Compound  Space group  Method  Volume per atom [Å3/atom]  expt.
AgAlPo₂  I-42d  DFT-HSE06  34.0  -
SrAlCH  P3m1  DFT-r2SCAN  14.0  -
Cs2CeS3  Cmc21  r2SCAN+rVV10  36.9  -
CsTlI₄  I-4  DFT-r2SCAN  49.6  -
CsMg₄SnSb₂  P4/mmm  DFT-r2SCAN  32.0  -
gamma-sodium molybdate  -  DFT-r2SCAN  14.9  Na2MoO4 (Fd-3m): volume = 13.50 Å³/atom (298 K, diffraction)
CsLuO₂  R-3m  DFT-r2SCAN  17.7  -
CeRu3C  Pm-3m  DFT-r2SCAN  14.4  -
Sc₃Ti₂Sb₃  P6₃/mcm  DFT-PBEsol  20.3  -
Cu4H  Pm-3m  DFT-r2SCAN  9.7  -
TlPo₂  I4/mmm  r2SCAN+rVV10  39.9  -
Mo2Al  I4/mmm  DFT-r2SCAN  15.4  -
Li2MgGa  Fm-3m  DFT-r2SCAN  16.4  -
Pd₂PtH₂  Immm  DFT-r2SCAN  10.6  -
NaAg₄Sb₂  R-3m  DFT-r2SCAN  22.8  -
IrPdBe₂  Fm-3m  DFT-r2SCAN  10.9  -
indium(I) iodide  Cmcm  DFT-r2SCAN  37.8  volume = 37.20 Å³/atom (diffraction)
KTa₃S₆  P-62m  vdW-DF3-opt2  23.1  -
NaLiTa₂N₄  R-3m  DFT-r2SCAN  11.1  -
YPdGe  Imm2  DFT-r2SCAN  19.4  -
NeHfCl₃  P6₃/mmc  r2SCAN+rVV10  25.7  -
Mn2Pd4As  I4/mmm  DFT-r2SCAN  15.6  -
calcium borohydride  P4₂/m  DFT-r2SCAN  8.9  -
LaNi₂Sb₂  P4/nmm  DFT-r2SCAN  20.3  -
Ti₂NbS₆  P-3m1  DFT-r2SCAN  20.2  -
Li₄SrP₂  R-3m  DFT-r2SCAN  17.8  -
Li2BiSbS4  Cm  DFT-HSE06  21.9  -
platinum dioxide  R-3m  r2SCAN+rVV10  11.8  -
Li₂AgGa₃  I4₁/amd  DFT-r2SCAN  15.8  -
LiB₃  P6/mmm  DFT-r2SCAN  10.4  -
NaCaTi₂VSiO₁₀  P1  r2SCANh  11.9  -
AlB2-type tantalum diboride  P6/mmm  DFT-r2SCAN  9.1  volume = 8.98 Å³/atom (diffraction)